Calculated properties

Task: estimate the DFT (PBE) result for BaHfO₆Ti₂ in R32.
Answer: volume 12.5 Å³/atom

Task: estimate the DFT (LDA) result for CN₄Ti₃V₂ in R3̄m ([112̄0] axis strained uniaxially by +1.2%).
Answer: density of states within about 0.2 eV of the Fermi level 0.490 states/eV per atom, energy relative to the unstrained cell 1.914 meV/atom and uniaxial stress, positive in tension 5.817 GPa

Q: What does DFT (LDA) give for NWZr in Cm?
A: The volume is 13.3 Å³/atom.

Q: What does hybrid DFT (HSE06) give for Ge2ZrTiO6 in R3m?
A: The calculated band gap is 3.59 eV.

Task: estimate the DFT (PBEsol) result for HfSiS in P4/nmm (-1% biaxial strain in the (001) plane).
Answer: volume 16.0 Å³/atom
In the lab, unstrained HfSiS (P4/nmm) shows a volume of 16.52 Å³/atom (diffraction).

Q: What does HSE03 give for ScTaO4 in P-4m2 (at 10 GPa)?
A: The calculated smallest direct gap is 4.247 eV.

Q: What does DFT (PBE) give for BiS₂ in C2/m ([100] axis strained uniaxially by -1.6%)?
A: The hole mass (harmonic mean over directions) is 0.298 m_e.

Task: estimate the DFT (r2SCAN) result for Si₂Sn in I4̄m2.
Answer: calculated smallest direct gap 0.468 eV

Task: estimate the DFT (LDA) result for AlIn₇N₈ in Pm (remark: doubtful: it includes the strain energy of another functional's geometry).
Answer: formation energy -0.36 eV/atom

Q: What does LAK give for IrMgO₆Sr₂ in Fm3̄m (remark: doubtful: it includes the strain energy of another functional's geometry)?
A: The formation energy is -2.33 eV/atom.

Task: estimate the rSCAN result for Cr₅Fe₇Y in Imm2 (ε_biax = -2% in the (001) plane) (remark: doubtful).
Answer: density of states within about 0.4 eV of the Fermi level 0.849 states/eV per atom, spin polarisation near the Fermi level 0.65 % and largest spin moment on one atom 2.459 μB

Q: What does DFT (PBEsol) give for Co₉MnPt₂ in P3̄m1?
A: The density is 11.88 g/cm³, the mean distance to the nearest neighbour is 2.494 Å, the lattice constant a is 5.047 Å, the lattice constant c is 6.181 Å and the mean distance from the Co site to its 12 nearest neighbours is 2.524 Å.

Q: What does DFT (PBE) give for HfNi₂Sb in P6₃/mmc (under biaxial strain of +3% in the (112̄0) plane, other dimensions fixed)?
A: The mean distance to the nearest neighbour is 2.626 Å, the shortest distance from Hf to its first shell of neighbours is 2.767 Å and the longest distance from Hf to its first shell of neighbours is 3.311 Å.

Q: What does DFT (LDA) give for BInN₂ in P3m1?
A: The electron effective mass is 0.19 m_e.

Q: What does DFT (PBEsol) give for PdMn in P4/mmm (remark: doubtful: the run may have ended in a false, metastable or unconverged electronic or spin state)?
A: The density of states within about 0.4 eV of the Fermi level is 0.529 states/eV per atom and the largest spin moment on one atom is 3.619 μB.
Measurements on PdMn (CuAuI type, P4/mmm) find an ordered moment of 4.4 μB (for Mn, 298 K, neutron diffraction).

Q: What does DFT (PBEsol) give for ZrSiO4 in C2 (remark: doubtful: it includes the strain energy of another functional's geometry)?
A: The formation energy is -2.88 eV/atom.
Measurements on ZrSiO4 (phase not stated) find a formation enthalpy of -2033.4 kJ/mol (298 K).